compound & symmetry & system & theory & remark & ΔE$_{f}$ [eV atom⁻¹] & experiment \\
\hline
In$_{2}$SbI & P6$_{3}$mc, hexagonal & - & r2SCAN+D3(BJ) & - & -0.23 & - \\
Y$_{2}$TaNbO$_{8}$ & P2, monoclinic & - & r2SCAN meta-GGA & doubtful: it includes the strain energy of another functional's geometry & -3.50 & - \\
In3GaTe4 & I-42m & - & DFT-LDA & doubtful: it includes the strain energy of another functional's geometry & -0.24 & - \\
A15 Nb$_{3}$Al & - & - & PW91 & - & -0.18 & formation enthalpy = -77 kJ/mol, or -0.2 eV/atom (powder, 298 K, Knudsen effusion vapour pressure) \\
Pb5SeTe4 & I4/mmm & - & DFT (PBEsol) & - & -0.39 & - \\
BN & P-6m2 & sheet, 1 layer & rVV10 & - & -1.26 & - \\
TiIrO$_{3}$ & R3c, rhombohedral & - & MACE-MPA-0 (machine-learned potential) & - & -1.87 & - \\
Sc$_{2}$BiO$_{4}$Cl & P4/mmm, tetragonal & - & DFT (PBE) & - & -2.47 & - \\
GeSb$_{2}$STe$_{3}$ & R3m, rhombohedral & - & rev-vdW-DF2 & - & -0.18 & - \\
Hf$_{3}$S$_{3}$Te$_{2}$Se & P31m, trigonal & two-dimensional (2D) nanosheet, layer count 1 & PBE+D3(BJ) & - & -1.23 & - \\
VN & F$\bar{4}$3m, cubic & - & DFT (PBE) & - & -0.92 & VN (face centred cubic, Fm-3m): formation enthalpy = -218 kJ/mol \\
SrSi$_{2}$ & P4$_{3}$32, cubic & - & r2SCAN+D4 & - & -0.43 & SrSi2 (I41/amd): formation enthalpy = -120.9 kJ/mol (298 K, Knudsen effusion mass spectrometry and weight loss) \\
In4AsPN2 & P-42m & - & DFT (PBEsol) & - & 0.06 & - \\
ZrTa$_{2}$C$_{3}$ & P$\bar{3}$m1, trigonal & - & DFT (PBEsol) & - & -0.80 & - \\
Ti$_{2}$TaPd$_{3}$Si$_{2}$Ge & Pm, monoclinic & - & DFT (PBEsol) & - & -0.76 & - \\
NaBiSSe & Pmn2$_{1}$, orthorhombic & - & PBE+D3(BJ) & doubtful: it includes the strain energy of another functional's geometry & -0.66 & - \\
Ta2NbSi9C12 & P31m & - & SevenNet-l3i5 (machine-learned potential) & - & -0.12 & - \\
InGa$_{3}$Al$_{2}$P$_{6}$ & P1, triclinic & - & r2SCAN meta-GGA & - & -0.56 & - \\
Mo$_{2}$Se$_{2}$TeS & - & two-dimensional (2D) nanosheet & SevenNet-l3i5 (machine-learned potential) & - & -0.57 & - \\
RbKS$_{3}$ & Cmc2$_{1}$, orthorhombic & - & PET-OMAD-S (machine-learned potential) & - & -0.84 & - \\
MoTe2 & P21/m & sheet, 1 layer & rev-vdW-DF2 & - & -0.13 & - \\
LiCaMg$_{2}$ & P4/mmm, tetragonal & - & PET-MAD-S 1.6 (machine-learned potential) & - & -0.05 & - \\
Zn$_{2}$SeTe & P3m1, trigonal & - & PW91 & - & -0.50 & - \\
SnPtS$_{4}$ & - & two-dimensional (2D) nanosheet & r2SCAN meta-GGA & - & -0.48 & - \\